{"formula": "ordered In0.5Ga0.5N", "sg": "R-3m, no. 166", "case": "+1.6% biaxial strain in the (10-10) plane, other dimensions held", "experimental value": "In0.5Ga0.5N (alloy, wurtzite, P63mc): band gap 1.75 eV (film, 295 K, optical absorption)", "xc": "r2SCANh", "calculated band-gap energy [eV]": 1.5}